formula  space group  system  functional  remark  net magnetic moment [μB per atom]  measured
manganese aluminum oxide spinel  Fd-3m, no. 227  -  SCAN  not the ground state  0.7  -
Co2 Hf2 Sn1  P4/mbm, no. 127  -  PBE  -  0.0  -
Co2 O1 Te1  P3m1, no. 156  ε = +3.6% along [11-20], all other strain components zero  PBEsol  -  0.7  -
Cu2CdSnO4  P-3m1  -  r2SCAN  -  0.1  -
EuYN2  P-6m2  at 5 GPa  PW91+U  -  1.5  -
fcc cobalt metal  -  -  PBE  -  1.7  saturation moment per atom = 1.751 μB (fcc, extrapolated from measurements above the hcp-fcc transformation)
SrRuO3 (monostrontium ruthenate)  Imma, no. 74  -  PBE  -  0.4  SrRuO3 (orthorhombic distorted perovskite (GdFeO3 type), Pnma): saturation moment per atom = 0.28 μB (high-field magnetization)
Ni2SiO4 (nickel(II) orthosilicate)  Fd-3m, no. 227  FM ordering  PBE  -  0.6  -